Q: What does HSE06 give for a neutral missing Sb atom (V(Sb)) (site 1 of 3) in trigonal InAl5P3Sb3 [P3m1] (48 atoms per supercell, pure elements as reference) (remark: doubtful: it includes the strain energy of another functional's geometry)?
A: The defect formation energy is 1.32 eV.

Task: estimate the vdW-DF2 result for monoclinic SrCaSCl2 [P2/m].
Answer: mean electron mass 0.76 electron masses

Task: estimate the LDA result for B1 scandium monosulphide.
Answer: volume 16.5 Å³ per atom
In the lab, it shows a volume of 17.23 Å³/atom (diffraction).

Q: What does HSE06 give for tetragonal Ti5Ta3N4 [P4mm]?
A: The density of states within about 0.4 eV of the Fermi level is 0.425 states/eV per atom.

Q: What does r2SCAN give for the rhombohedral ZrTa2Ir2Ga2(10-11) surface [R-3m] (7.4 Å thick film)?
A: The work function is 4.65 eV.

Q: What does optB88-vdW give for rhombohedral Pb4SnSeTe4 [R-3m] (remark: doubtful: it includes the strain energy of another functional's geometry)?
A: The energy of formation is -0.45 eV per atom.

Q: What does r2SCAN give for InGa2PAs2 [P3m1]?
A: The lattice constant a is 4.042 Å and the lattice constant c is 20.13 Å.

Q: What does SG4 give for orthorhombic Ti3GaO [Cmcm]?
A: The density of states within about 0.4 eV of the Fermi level is 0.680 states/eV per atom.

Task: estimate the HSE06 result for trigonal Na9Ta2VTe12 [P3m1] (remark: doubtful: the cell and its end members may not have kept one structure).
Answer: energy of mixing from Na3VTe4 and Na3TaTe4 in the I-43m structure 0.711 meV/atom

Q: What does r2SCAN+D3(BJ) give for trigonal Zr3SSe4Te [P3m1] (remark: doubtful: the average over energy may be far from the value at the Fermi level itself, and can even change the other way)?
A: The density of states within about 0.4 eV of the Fermi level is 0.155 states/eV per atom.

Q: What does rVV10 give for a substitutional Te impurity at the I site (Te(I)) in orthorhombic aurous iodide (AuI) [Cmme] (1/16 substitution)?
A: The substitution energy is 1.14 eV.

Q: What does HSE06 give for monoclinic ordered ZrSe0.5S0.5 [Pc]?
A: The onset of strong absorption (10 per μm) is 0.359 eV, the reflectance at 589 nm is 49.68 %, the refractive index at 589 nm is 3.297 and the extinction coefficient at 589 nm is 2.783.

Task: estimate the HSE06 result for Au substituting for Zn in ScZr2Rh4Zn [R-3m] (1 in 4).
Answer: density of states within about 0.4 eV of the Fermi level 0.387 states/eV per atom

Task: estimate the HSE06 result for cubic Nb12CuPb3 [Fm-3].
Answer: density of states within about 0.4 eV of the Fermi level 1.026 states/eV per atom and energy of mixing from Nb3Cu and Nb3Pb in the Pm-3n structure 41.67 meV/atom

Task: estimate the PBEsol result for a substitutional Rh impurity at the Ga site (Rh(Ga)) in gallium(III) antimonide (GaSb) (1/16 substitution) (remark: doubtful).
Answer: substitution energy 1.19 eV

Q: What does r2SCAN+D3(BJ) give for a neutral missing Al atom (V(Al)) (site 3 of 3) in monoclinic In4Al3P5Sb2 [Cm] (42 atoms per supercell, pure elements as reference) (remark: doubtful)?
A: The defect formation energy is 3.42 eV.

Q: What does r2SCAN give for orthorhombic ScInSi2O7 [Imma]?
A: The density is 5.284 g/cm³, the mean distance to the nearest neighbour is 1.852 Å, the lattice constant a is 6.584 Å, the lattice constant b is 6.690 Å, the lattice constant c is 9.358 Å and the mean distance from In to its 2 nearest neighbours is 2.044 Å.

Q: What does LDA give for the orthorhombic Ba2SrS3(100) surface [Immm] (11.0 Å thick film)?
A: The ionization potential is 4.01 eV.

Task: estimate the PBEsol result for the (10-10) surface of V3W3Ge2 [R32] (9.8 Å film).
Answer: work function 4.31 eV

Q: What does vdW-DF2 give for a neutral Np-on-Al antisite in NpAl3 [Pm-3m] (32-atom cell, Al-rich) (remark: doubtful: it includes the strain energy of another functional's geometry)?
A: The defect formation energy is 3.75 eV.

Task: estimate the PET-OMat-S (machine-learned potential) result for a substitutional Zn impurity at the Cu site (Zn(Cu)) in cubic NiCuAl2 [Fm-3m] (1/8 substitution).
Answer: substitution energy 0.83 eV

Task: estimate the PBEsol result for monoclinic Ca3Zn2As4 [C2/m].
Answer: energy of formation -0.85 eV per atom

Task: estimate the optB88-vdW result for a substitutional Pb impurity at the In site (Pb(In)) in rhombohedral Au5In [R32] (1/4 substitution) (remark: doubtful).
Answer: density of states within about 0.4 eV of the Fermi level 0.339 states/eV per atom

Task: estimate the MACE-MPA-0 (machine-learned potential) result for Hg3Zn2Te5 [I-4m2].
Answer: shear modulus (Hill average) 15.82 GPa, Young's modulus (Hill average) 41.64 GPa, elastic constant C11 64.17 GPa, elastic constant C12 16.57 GPa, elastic constant C13 31.56 GPa and elastic constant C33 51.81 GPa

Q: What does HISS give for the (110) surface of In8Sn3 [C2/m] (4.3 Å film)?
A: The work function is 4.21 eV.

Task: estimate the PBEsol result for a substitutional Cd impurity at the Ag site (Cd(Ag)) (site 4 of 4) in orthorhombic Sr2Ag5Al3 [C222] (1/15 substitution).
Answer: substitution energy 0.01 eV

Q: What does LDA give for monoclinic NbNi2Te2Se [P21/m] (remark: doubtful: it includes the strain energy of another functional's geometry)?
A: The energy of formation is -0.44 eV per atom.

Task: estimate the BEEF-vdW result for the monoclinic ScBiSe3(010) surface [P21/m] (7.9 Å thick film).
Answer: ionization potential 5.79 eV

Q: What does r2SCAN+rVV10 give for a substitutional H impurity at the O site (H(O)) (site 1 of 3) in orthorhombic silicon(IV) oxide (SiO2) [Ama2] (1/32 substitution)?
A: The theoretical widest gap near the Fermi level is 3.799 eV and the theoretical gap between filled and empty levels is 1.726 eV.
Experiment gives undoped SiO2 (phase not stated) a band gap of 9.0 eV (300 K).

Task: estimate the r2SCAN result for a (100) film of Ir2CoNi (about 7 Å thick, with Fe for the outermost Co) (remark: doubtful).
Answer: density of states within about 0.2 eV of the Fermi level 1.011 states/eV per atom and spin polarisation near the Fermi level -23.57 %

Q: What does PBEsol give for neutral antisite Cu on the Pd sublattice (Cu(Pd)) (site 1 of 7) in orthorhombic Pd14CuBi [Amm2] (32 atoms per supercell, pure elements as reference)?
A: The defect formation energy is -0.18 eV.

Q: What does r2SCAN+D3(BJ) give for a 2D sheet of monoclinic PtInF6 [C2/m] (layer count 2)?
A: The cleavage energy is 0.27 J/m².